Simulation summary

- Al2NP (P3m1), (11-20) surface, 8.7 Å film: PW91 calculated E_g 1.12 eV
- Cu2Al3 (Immm), (001) surface, 6.9 Å film: LDA calculated E_g 0.00 eV
- monoclinic Bi₄Sb₄Te₁₁Se (Pm): HSE06 calculated E_g 0.37 eV
- cadmium telluride (CdTe), thin (110)-oriented layer, about 12 Å thick: HSE06@PBE calculated E_g 1.87 eV
- trigonal WSSe (P3m1), 2D form, 3 layers: PBE+D3(BJ) calculated E_g 0.40 eV; vs experiment: WSSe (P3m1): optical gap = 1.9 eV (film, 1 layer, 0 K, photoluminescence)
- tetragonal FeCo₈Se₃S₅ (I4mm): PBE calculated E_g 0.00 eV
- trigonal B₂NP (P3m1): GW (G₀W₀@PBEsol) calculated E_g 1.21 eV
- 4H-cadmium(II) iodide, 2D form, 3 layers: HSE06@PBE calculated E_g 3.14 eV; vs experiment: bulk CdI2 (P63mc): band gap = 3.47 eV (an indirect gap, at an unstated temperature, from the absorption edge)
- tetragonal VHfZrNbO₈ (I4̄): r2SCAN calculated E_g 0.82 eV
- trigonal CdHgSe₂ (P3m1), (112̄0) surface, 4.4 Å film: r2SCAN calculated E_g 2.01 eV
- wilkmanite (trinickel tetraselenide) (C2/m), (110) surface, 6.9 Å film: PBEsol calculated E_g 0.00 eV; vs experiment: bulk Ni3Se4 (C2/m): band gap = 0 eV (metallic, no gap)
- SnGeO4 (Cmmm): HSE06@PBE calculated E_g 2.76 eV